DFT (r2SCAN) run on PdNb2 (I4/mcm), -2.4% biaxial strain in the (001) plane finished: cell volume per atom = 17 Å^3/atom
TM run on KBrF (I4/mmm) finished: cell volume per atom = 23 Å^3/atom
AM05 run on BaCa5Ga2O2 (I4/mmm) finished: cell volume per atom = 23 Å^3/atom
DFT (r2SCAN) run on SnRh2Nb (I4/mmm) finished: cell volume per atom = 16 Å^3/atom
DFT (LDA) run on MgBaAsH (P4/nmm) finished: cell volume per atom = 22 Å^3/atom
MS1 run on BiHf2N (P6_3/mmc) finished: cell volume per atom = 17 Å^3/atom
DFT (LDA) run on Ti5Fe (P4/mmm) finished: cell volume per atom = 15 Å^3/atom
DFT (LDA) run on Ga2Ni3Ba (P6/mmm) finished: cell volume per atom = 16 Å^3/atom
r²SCAN+D3(BJ)-ATM run on Cd4SnSiO8 (I-4) finished: cell volume per atom = 15 Å^3/atom
PET-OMat-S+D3(BJ) (machine-learned potential) run on ordered Sr0.5Ba0.5Se0.5Te0.5 (R3m) finished: cell volume per atom = 36 Å^3/atom
PET-MAD-S 1.6 (machine-learned potential) run on Al2Ga2La (I4/mmm) finished: cell volume per atom = 20 Å^3/atom
r²SCAN+rVV10 run on RuPt5 (Cmmm) finished: cell volume per atom = 15 Å^3/atom
hybrid DFT (HSE06) run on Ru3PtAl4 (Pmmm) finished: cell volume per atom = 13 Å^3/atom
OFR2 run on C4VMo7 (P3m1) finished: cell volume per atom = 12 Å^3/atom
vdW-DF2 run on Cu2GeSe3 (Cmc2_1) finished: cell volume per atom = 25 Å^3/atom [experiment: Cu2GeSe3 (Cc): volume = 21.48 Å³/atom (293 K, diffraction)]
hybrid DFT (HSE06) run on Ti2MoNi (Cmmm) finished: cell volume per atom = 15 Å^3/atom
HSE03 run on Rh4Pt3Ir (R-3m), at 1.5 GPa finished: cell volume per atom = 14 Å^3/atom
r²SCAN+rVV10 run on LaNiAgGa (R3m) finished: cell volume per atom = 20 Å^3/atom
rSCAN run on SnInCaH (P3m1) finished: cell volume per atom = 23 Å^3/atom
PET-OMAD-S (machine-learned potential) run on α-cristobalite SiO2 finished: cell volume per atom = 15 Å^3/atom [experiment: volume = 14.35 Å³/atom (diffraction)]
r²SCAN+rVV10 run on TaF4 (Fmmm) finished: cell volume per atom = 13 Å^3/atom
DFT (PBEsol) run on ordered Pd3In1.5Ga0.5Ti (Cmmm) finished: cell volume per atom = 16 Å^3/atom
MACE-MPA-0 (machine-learned potential) run on ordered CaAl0.5Ga0.5SbO5 (C2) finished: cell volume per atom = 13 Å^3/atom
MS2 run on SrRbCO3F (P-6m2) finished: cell volume per atom = 17 Å^3/atom [experiment: volume = 16.65 Å³/atom (293 K, diffraction)]
hybrid DFT (HSE06) run on Ag2ZnLu3Li3 (P-6) finished: cell volume per atom = 21 Å^3/atom
optPBE-vdW run on PdAl2 (I4/mmm) finished: cell volume per atom = 15 Å^3/atom
DFT (PBEsol) run on Au5V (P2/m), +1.5% biaxial strain in the (001) plane finished: cell volume per atom = 17 Å^3/atom
AM05 run on zinc-blende BeSe (F-43m), +2.4% biaxial strain in the (111) plane finished: cell volume per atom = 18 Å^3/atom
r²SCAN+D4 run on BaNaSF (P4/nmm) finished: cell volume per atom = 22 Å^3/atom
MACE-MPA-0 (machine-learned potential) run on Gd3GaO (Pm-3m) (remark: not the ground state) finished: cell volume per atom = 22 Å^3/atom
SevenNet-0 (machine-learned potential) run on BaSn2 (P-3m1) finished: cell volume per atom = 37 Å^3/atom [experiment: volume = 34.65 Å³/atom (293 K, diffraction)]
r²SCAN+rVV10 run on WTiSi2O8 (Imm2) finished: cell volume per atom = 9 Å^3/atom